Computed values

- t-HfO₂: DFT (PBE) (remark: doubtful: it includes the strain energy of another functional's geometry) energy relative to the P21/c structure 54.99 meV/atom
- 1T-HfSe₂ (space group P-3m1): optB88-vdW energy of formation -1.38 eV per atom
- ZrSiC2 (space group P3m1): optB88-vdW (remark: doubtful: it includes the strain energy of another functional's geometry) energy of formation -0.14 eV per atom
- FeOCl (space group P2/c), +1% uniaxial strain along [100]: rev-vdW-DF2 largest spin moment on one atom 3.551 μB, energy relative to the unstrained cell 0.465 meV/atom, uniaxial stress, positive in tension 0.995 GPa
- tetragonal Pb₂HfNbO₆ (space group P4/mmm), ε_[100] = -3%, uniaxial: DFT-LDA density of states within about 0.2 eV of the Fermi level 0.339 states/eV per atom, energy relative to the unstrained cell 13.98 meV/atom, uniaxial stress, positive in tension -11.68 GPa
- Re3B (space group Cmcm): DFT (PBE) volume 12.5 Å³ per atom [measured: volume = 12.21 Å³/atom (diffraction)]
- cubic LaPd₃Se₄ (space group Pm-3n), +1.5% biaxial strain parallel to (110), zero out-of-plane strain: DFT (PBE) mean distance to the nearest neighbour 2.612 Å, shortest distance from Se to its first shell of neighbours 2.540 Å, longest distance from Se to its first shell of neighbours 2.546 Å
- tetragonal PtAl₂ (space group P4/mmm): rev-vdW-DF2 density of states within about 0.2 eV of the Fermi level 0.416 states/eV per atom, mean Fermi velocity 7.958 10⁵ m/s
- orthorhombic TiNbO₄ (space group Cmmm): DFT (PBEsol) lattice constant a 6.621 Å, lattice constant b 6.758 Å, lattice constant c 2.953 Å, density 5.148 g/cm³, mean distance to the nearest neighbour 1.981 Å, shortest distance from Nb to its first shell of neighbours 2.010 Å
- tetragonal IrCuAl₂ (space group P4/mmm), -2% isotropic strain within the (100) plane: DFT-LDA theoretical band gap 0.00 eV
- MgCdS2 (space group P3m1), +0.5% uniaxial strain along [1-100]: DFT (PBE) lowest optical phonon at the zone centre (negative if imaginary) 64.52 cm⁻¹, mean electronic relative permittivity 4.897, long-wavelength refractive index (mean over directions) 2.213
- monoclinic ordered Si₁.₅Ge₁.₅N₄ (space group C2): PET-MAD-S 1.6 (machine-learned potential) (remark: without LO-TO splitting) top optical phonon 929 cm⁻¹